Simulation summary

DFT-r2SCAN predicts that Sn on the vanadium site in monoclinic LaVO4 (1/4 substitution) (remark: doubtful) has a calculated largest gap near EF of 2.433 eV. Experimentally, undoped LaVO4 (monoclinic monazite, P21/c) has a band gap of 3.4 eV (powder, 300 K, diffuse reflectance).
DD-r2SCANH gives Y substituting for La (site 2 of 2) in La5GaTe8 (I-4) (1 in 10) a calculated largest gap near EF of 1.579 eV and a calculated energy gap between occupied and unoccupied states of 1.579 eV.
DFT-HSE06 predicts that Sb on the P site (site 2 of 2) in IrP2 (iridium phosphide) (P2_1/c) (Sb doping level: 3.12%) has a calculated largest gap near EF of 1.077 eV and a calculated energy gap between occupied and unoccupied states of 1.077 eV. In experiments on undoped IrP2 (arsenopyrite, P21/c), the optical gap is 1.0 eV (powder, 295 K, approximate, diffuse reflectance).
DFT (LDA) gives Al5As3Sb2 (Cm) a calculated largest gap near EF of 0.707 eV and a calculated energy gap between occupied and unoccupied states of 0.707 eV.
DD-PBE0 gives LiNbO2 (P63/mmc) a calculated largest gap near EF of 2.383 eV and a calculated energy gap between occupied and unoccupied states of 2.383 eV.
HISS predicts that a neutral As self-interstitial in Cs2Sr2AsBi (P4mm) (24-atom simulation cell) has a calculated largest gap near EF of 0.760 eV, a calculated energy gap between occupied and unoccupied states of 0.760 eV, a total spin magnetic moment of the cell of 1 Bohr magnetons and a maximum local spin moment of 0.234 Bohr magnetons.
r2SCAN50 predicts that eulytine (Bi4Si3O12) has a calculated largest gap near EF of 8.503 eV and a calculated energy gap between occupied and unoccupied states of 8.503 eV. Measurements on it find an optical gap of 4.35 eV (single crystal, transmission cut-off wavelength).
r2SCAN+D3(BJ)-ATM predicts that Te on the S site (next to 1 As and 3 Bi) in Bi3AsS6 (Cmc2_1) (1/24 substitution) has a calculated largest gap near EF of 1.415 eV and a calculated energy gap between occupied and unoccupied states of 1.415 eV.